Simulation summary

wurtzite GaN in P6_3mc, No. 186, -3% (0001) biaxial strain | DFT-PBEsol | unit cell dimension a: 3.087 angstrom | cell length c: 5.265 angstrom | D_calc: 6.398 g/cc | mean nearest-neighbour distance: 1.913 angstrom | smallest first-neighbour distance of gallium: 1.913 angstrom | maximum distance from Ga to its first-shell neighbors: 1.939 angstrom [lab value: unstrained GaN (P63mc): density = 6.095 g/cm³; unstrained GaN (wurtzite, P63mc): a = 3.189, c = 5.186 Å (298 K)]
tetragonal Ru2GeHf in P4/mmm, No. 123 | DFT-r2SCAN | intrinsic resistivity at 300 K: 31.2 uOhm cm
Cu3Au-type AuAg3 | DFT-PBEsol | direction-averaged ω_p: 8.630 eV | (ρλ)_avg over directions: 9.143 10⁻¹⁶ Ω m²
trigonal Al3PAs2 in P3m1, No. 156 | DFT-PBE | electron effective mass: 0.33 m_0
w-BN in P63mc, at 2.5 GPa | HSE06@PBE | calculated E_g: 6.55 eV [lab value: BN (hexagonal, P63/mmc) at ambient pressure: band gap = 5.9 eV (direct)]
hexagonal Al3Ir in P6_3/mmc, No. 194 | RPBE | DOS within ~0.2 eV of E_F: 0.239 states/eV per atom
CrB-type NiB, -2.4% (100) biaxial strain | DFT-PBEsol | maximum distance from B to its first-shell neighbors: 1.752 angstrom | out-of-plane strain ε_⊥ for the (100) orientation: 2.903 %
rhombohedral ordered Sc0.5In0.5N in R3m, No. 160 | DFT-PBEsol | zero-frequency electronic refractive index (directional average): 2.668
NaCl-type InTe | PW91 | DOS within ~0.2 eV of E_F: 0.499 states/eV per atom | mean Fermi velocity ⟨v_F⟩: 9.318 10⁵ m/s
hexagonal Os in P6_3/mmc, No. 194, P = 3 GPa | DFT-r2SCAN | atomic volume: 13.9 Å^3/atom [lab value: Os (P63/mmc) at ambient pressure: volume = 13.98 Å³/atom (diffraction)]
bcc Rb, -1.6% (001) biaxial strain | DFT-PBEsol (remark: doubtful: the k-mesh, or the interpolation on it, may be too coarse) | strain-induced change in total energy: -0.893 meV per atom | average in-plane stress (σ_xx + σ_yy)/2 (tensile > 0): 0.042 GPa
wurtzite BP | GW (G0W0 from PBEsol) | calculated E_g: 1.63 eV [lab value: BP (zinc blende, F-43m): band gap = 2.0 eV]
fluorite-type LaH2, P = 10 GPa | DFT-PBEsol | atomic volume: 12.9 Å^3/atom [lab value: LaH2 (Fm-3m) at ambient pressure: volume = 15.09 Å³/atom (diffraction)]
zinc-blende ZnSe in F-43m, No. 216, uniaxial strain ∥ [001]: +2% | PET-OMat-S (machine-learned potential) | κ_l,avg (300 K): 14.85 W/m·K | κ_L perpendicular to c at 300 K: 14.52 W/m·K | c-axis phonon thermal conductivity κ_ph at T = 300 K: 15.51 W/m·K | Tr(κ_L)/3 at 300 K with zero isotopic mass variance: 15.65 W/m·K [lab value: unstrained ZnSe (F-43m): thermal conductivity = 0.19 W/(cm K) (298 K), thermal conductivity = 18 W/(m K) (polycrystal, CVD)]
WMoCuAl5 in P4/mmm | EAM (force field) | G_H: 33.15 GPa | isotropic Young's modulus in the Voigt–Reuss–Hill (VRH) scheme: 89.29 GPa | second-order elastic constant C11: 128.0 GPa | second-order elastic constant C12: 97.79 GPa | second-order elastic constant C13: 79.30 GPa | second-order elastic constant C33: 113.5 GPa
trigonal Al2LaGe2 in P-3m1, No. 164, uniaxial strain ∥ [0001]: +2% | DFT-r2SCAN | atomic volume: 22.6 Å^3/atom [lab value: unstrained Al2LaGe2 (P-3m1): volume = 22.43 Å³/atom (diffraction)]